Computed values

At the GGA-PBEsol level, MoPt (P-6m2) (under biaxial strain of -2% in the (0001) plane) shows a strain normal to the (0001) plane of 1.496 %.
According to WC, YScInN<sub>3</sub> (P3m1) (remark: doubtful) has a hole mass (harmonic mean over directions) of 0.421 m_e.
At the r2SCAN+D3(BJ)+SOC level, zinc-blende ZnSe (F-43m) shows a computed smallest direct gap of 1.818 eV. Experiment gives it a band gap of 2.6 eV (300 K).
At the LAK level, Ti3Pb (P63/mmc) (on the lattice of Ti3Sn) shows a computed band gap of 0.00 eV.
At the GFN1-xTB (tight binding) level, CSi<sub>5</sub>N<sub>8</sub> (R-3m) (remark: doubtful) shows a hole mass (harmonic mean over directions) of 4.741 m_e.
According to GGA-PBE, SrLaInO<sub>4</sub> (I4mm) has a formation energy of -2.55 eV/atom.
At the GGA-PBE level, Ba<sub>2</sub>TiVS<sub>6</sub> (P-3m1) (under biaxial strain of +2% in the (0001) plane) shows a magnetic moment of 0.01 μB/atom.
According to GFN1-xTB (tight binding), Ga<sub>3</sub>Al<sub>3</sub>NAs<sub>5</sub> (Pmm2) (under biaxial strain of -0.8% in the (001) plane) has an energy relative to the unstrained cell of 0.798 meV/atom and a mean in-plane stress, positive in tension of -0.778 GPa.
According to GGA-PBE, Co<sub>2</sub>NiSi<sub>6</sub> (I4/mmm) (under biaxial strain of +1.6% in the (110) plane) has a lattice constant a of 3.804 Å, a lattice constant c of 16.41 Å, a density of 4.828 g/cm³, a mean distance to the nearest neighbour of 2.329 Å, a shortest distance from Co to its first shell of neighbours of 2.316 Å and a longest distance from Co to its first shell of neighbours of 2.350 Å.
At the GGA-PBE level, PbAs<sub>2</sub>Ta<sub>2</sub>O<sub>9</sub> (I4/mmm) shows a volume of 13.0 Å³/atom.
At the RPBE level, In (Im-3m) shows a volume of 28.4 Å³/atom. Experimentally, In (I4/mmm) has a volume of 26.14 Å³/atom (diffraction).
According to GGA-PBE, BaSrNBr (R3m) (ε = +2.4% along [0001], all other strain components zero) has a computed smallest direct gap of 1.651 eV.